Computed values

Task: estimate the DFT (PBE) result for MoHf2N3 (space group P-3m1).
Answer: volume 11.2 A^3/atom

Task: estimate the PET-MAD-S 1.6 (machine-learned potential) result for Ba2Ag2PBi (space group P-6m2) (-1.5% (11-20) biaxial strain).
Answer: volume 29.2 A^3/atom

Task: estimate the DFT (PBEsol) result for KSrNbTaO6 (space group F-43m).
Answer: volume 12.8 A^3/atom

Q: What does DFT (PBE) give for wurtzite AlN (space group P63mc)?
A: The volume is 10.6 A^3/atom.
In experiments on it, the volume is 10.43 Å³/atom (diffraction).

Q: What does DFT-LDA give for NiCoSi4 (space group C2/m)?
A: The volume is 12.4 A^3/atom.

Task: estimate the MACE-MPA-0 (machine-learned potential) result for CsSnClI2 (space group P4/mmm).
Answer: volume 44.6 A^3/atom

Q: What does r2SCAN meta-GGA give for Nb2ZrTi3N6 (space group P3m1) (under 12 GPa pressure)?
A: The volume is 10.0 A^3/atom.

Task: estimate the r2SCAN meta-GGA result for hexagonal K3Sb (under 3 GPa pressure).
Answer: volume 36.6 A^3/atom
Experiment gives K3Sb (P63/mmc) at ambient pressure a volume of 42.02 Å³/atom (diffraction).

Task: estimate the PET-OMAD-S+D3(BJ) (machine-learned potential) result for TaLa2SbO8 (space group Cm) (-1% (010) biaxial strain).
Answer: volume 13.6 A^3/atom

Q: What does DFT (PBE) give for Ir3RuO8 (space group R-3) (-0.8% (0001) biaxial strain)?
A: The volume is 9.8 A^3/atom.

Task: estimate the DFT-LDA result for Co6TiSiGe5 (space group P6mm).
Answer: volume 12.0 A^3/atom

Q: What does r2SCAN meta-GGA give for Sn7C (space group P-43m) (-1.5% biaxial strain in the (001) plane)?
A: The volume is 29.4 A^3/atom.

Task: estimate the PET-MAD-S 1.6 (machine-learned potential) result for Mo3Hf3C2N4 (space group P3m1).
Answer: volume 11.2 A^3/atom

Q: What does DFT (PBE) give for Cr3W3B (space group Fd-3m)?
A: The volume is 12.9 A^3/atom.

Q: What does GFN1-xTB (tight binding) give for AlGa2As3 (space group P3m1) (-2.4% (10-10) biaxial strain)?
A: The volume is 22.5 A^3/atom.

Task: estimate the PET-OMat-S (machine-learned potential) result for Ti2Pt2SiGe (space group P-4m2) (-1.6% biaxial strain in the (001) plane).
Answer: volume 17.3 A^3/atom

Q: What does GFN1-xTB (tight binding) give for ordered CuCl0.25I0.75 (space group Cm)?
A: The volume is 27.5 A^3/atom.

Task: estimate the DFT (PBEsol) result for LaNbO4 (space group P2/c).
Answer: volume 13.5 A^3/atom
Experiment gives LaNbO4 (C2/c) a volume of 13.85 Å³/atom (diffraction).

Q: What does DFT (PBEsol) give for Heusler SnFeRu2 (+1.2% (001) biaxial strain)?
A: The volume is 14.7 A^3/atom.
In the lab, unstrained SnFeRu2 (Fm-3m) shows a volume of 14.91 Å³/atom (diffraction).

Q: What does PBE+D3(BJ) give for Al2NP (space group R3m) (+1% (0001) biaxial strain)?
A: The volume is 15.1 A^3/atom.

Task: estimate the PW91 result for Mn2PI (space group P-6m2) (remark: not the ground state).
Answer: volume 20.8 A^3/atom

Q: What does PET-OMAD-S+D3(BJ) (machine-learned potential) give for ordered Hf0.5Zr0.5Se2 (space group P-3m1) (+1% (0001) biaxial strain)?
A: The volume is 22.9 A^3/atom.

Task: estimate the DFT (PBE) result for Ti2ZrHfO8 (space group C222).
Answer: volume 13.0 A^3/atom

Task: estimate the PET-OMAD-S (machine-learned potential) result for Nb (space group Fm-3m).
Answer: volume 18.1 A^3/atom
In experiments on Nb (Im-3m), the volume is 18.56 Å³/atom (diffraction).